DFT results

HISS run on AuIn3As2Te2 (P-4m2), at 2 GPa finished: computed smallest direct gap = 0.369 eV
HISS run on Al7P3As4 (#160), on the lattice of Ga7P3As4 finished: computed smallest direct gap = 3.281 eV
HSE06 run on SrCu2SiS4 (#121), +3.6% biaxial strain in the (001) plane finished: computed smallest direct gap = 2.325 eV, energy relative to the unstrained cell = 12.09 meV/atom, mean in-plane stress, positive in tension = 2.840 GPa; vs lab value: unstrained SrCu2SiS4 (P31): smallest direct gap = 3.4 eV (powder, diffuse reflectance)
HISS run on KNaSbH (P3m1) finished: computed smallest direct gap = 2.115 eV, hole mass (harmonic mean over directions) = 0.660 m_e, shear modulus (Hill average) = 6.58 GPa, Young's modulus (Hill average) = 17.14 GPa, elastic constant C11 = 35.79 GPa, elastic constant C12 = 14.06 GPa